First-principles data

| Formula | Symmetry | System | Functional | Remark | Heat of formation [eV atom⁻¹] | experiment |
|---|---|---|---|---|---|---|
| Y₂Sc₃Ga₂N₇ | Imm2 | - | PET-MAD-S 1.6+D3(BJ) (machine-learned potential) | - | -1.57 | - |
| cubic perovskite rubidium magnesium fluoride | Pm-3m | - | r²SCAN | - | -3.57 | - |
| CdZn3O4 | P3m1 | - | BLYP | doubtful: it includes the strain energy of another functional's geometry | -1.57 | - |
| ZrTiGe2 | P2/m | - | LAK | - | -0.44 | - |
| antifluorite magnesium germanide | - | - | LDA | - | -0.31 | formation enthalpy = -114 kJ/mol |
| ZrHf3O8 | P2/m | - | r²SCAN | - | -3.74 | - |
| InTe | Fm-3m | - | MACE-MPA-0 (machine-learned potential) | - | -0.32 | InTe (I4/mcm): formation enthalpy = -17.2 kcal/mol (298 K) |
| GdOsGa3 | Pm-3m | - | PBE+U | - | -0.45 | - |
| BaPbSn₂O₆ | I-42m | - | MACE-MPA-0 (machine-learned potential) | - | -1.94 | - |
| Sc3TiAl2O9 | P4/mmm | - | PBE | doubtful: it includes the strain energy of another functional's geometry | -2.79 | - |
| Ga3PAs2 | Imm2 | - | PBE | - | -0.36 | - |
| ZrSiS₄ | Cmmm | - | PW91 | - | -0.86 | - |
| titanium orthosilicate | F-43m | initially F-43m | r²SCAN | doubtful: it includes the strain energy of another functional's geometry | -3.03 | - |
| Ba₂TlReO₆ | Fm-3m | - | SevenNet-0 (machine-learned potential) | - | -1.99 | - |
| NbN | Fm-3m | - | r²SCAN | - | -1.11 | NbN (phase not stated): formation enthalpy = -59 kcal/mol (298 K) |
| La₃Sn | Pm-3m | - | LDA | - | -0.51 | - |
| NaLiY₂S₄ | Cm | - | SevenNet-l3i5 (machine-learned potential) | - | -1.83 | - |
| Pb2SSe | Pmm2 | - | optB88-vdW | doubtful: it includes the strain energy of another functional's geometry | -0.65 | - |
| zirconium titanate | P-4m2 | - | r²SCAN | - | -3.45 | ZrTiO4 (alloy, Pbcn): formation enthalpy = -2024 kJ/mol (298.15 K, oxide-melt solution calorimetry) |
| KLaTi₂O₆ | P4/mmm | - | r²SCAN | - | -3.40 | - |
| SiS2 | P63/mmc | - | PBE+D3 | doubtful: it includes the strain energy of another functional's geometry | -0.20 | SiS2 (Ibam): formation enthalpy = -250.6 kJ/mol (298 K) |
| Sc₃C₂F | P-3m1 | - | PBEsol | - | -1.36 | - |
| Pt₃Zn₃AlPb | Amm2 | - | PBE | - | -0.29 | - |
| Sn₂SSe | R-3m | - | PBE | doubtful: it includes the strain energy of another functional's geometry | -0.41 | - |